Calculations on WC-type NbN (space group P-6m2) (+1.2% shear strain between [11-20] and [0001]) with optB88-vdW yield a density of states within about 0.2 eV of the Fermi level of 0.128 states/eV per atom, an energy relative to the unstrained cell of 1.035 meV/atom and a shear stress of 2.488 GPa.
With HSE, we obtain for tetragonal Sr2SeH2 (space group I4/mmm) an energy of formation of -1.22 eV per atom.
Calculations on tetragonal Y3AgGa2 (space group P4/mmm) with GGA-PBEsol (remark: without LO-TO splitting) yield a top optical phonon of 167 cm⁻¹.
With HSE, we obtain for monoclinic SrAl4S7 (space group C2/c) an energy of formation of -1.42 eV per atom.
With PET-MAD-S 1.6 (machine-learned potential), we obtain for trigonal CsTlSnF6 (space group P312) a lowest optical phonon at the zone centre (negative if imaginary) of -43.08 cm⁻¹.
Calculations on tetragonal TiRhNi2 (space group I4/mmm) with LDA yield a computed band gap of 0.00 eV.
With MACE-MPA-0 (machine-learned potential), we obtain for Ba2LaTaO6 (space group R-3) (+2.4% uniaxial strain along [1-100]) (remark: doubtful: the cells may differ in a second way, such as a distortion that only some of them made, so their differences needn't come from the stated change) a lowest optical phonon at the zone centre (negative if imaginary) of 64.92 cm⁻¹.
With r2SCAN+rVV10, we obtain for monoclinic ZnPbAsSb (space group Cc) an energy of formation of -0.03 eV per atom.
Calculations on ScInCdAl (space group Pmmm) with GGA-PBEsol yield an energy of formation of -0.36 eV per atom.
With rVV10, we obtain for ScSbSe3 (space group P21/m) (+2% uniaxial strain along [100]) a lowest optical phonon at the zone centre (negative if imaginary) of 48.70 cm⁻¹.
With GGA-PBEsol, we obtain for Rh3Sn (space group I4/mmm) a resistivity at 300 K of 49.0 μΩ cm.
In experiments on KAg3Se2 (C2/m), the thermal conductivity is 0.4 W/(m K) (295 K, approximate value from the abstract). Calculations on trigonal KAg3Se2 (space group P-3m1) with r²SCAN yield a lowest optical phonon at the zone centre (negative if imaginary) of 38.79 cm⁻¹, a mean lattice thermal conductivity at 300 K of 0.552 W/(m K), a lattice thermal conductivity across the c axis at 300 K of 0.703 W/(m K), a lattice thermal conductivity along the c axis at 300 K of 0.250 W/(m K) and a mean lattice thermal conductivity at 300 K with a single isotope of each element of 0.553 W/(m K).
Calculations on orthorhombic LaYGaGe (space group Amm2) with HSE yield a transverse speed of sound in a polycrystal of 2.788 km/s and an elastic Debye temperature of 312.1 K.
Calculations on orthorhombic Ti2WAl3 (space group Cmmm) with r2SCAN+SOC yield an energy of formation of -0.32 eV per atom.
With PBEsol+DMFT, we obtain for cubic RuCo2Ga (space group Fm-3m) a largest lasting moment of a d shell in the paramagnet of 1.015 μB, a largest instantaneous moment of a d shell of 1.636 μB and a mass enhancement of the quasiparticles of 2.816.
With GGA-PBEsol, we obtain for ScYPt2 (space group Amm2) a bulk modulus of 119 GPa.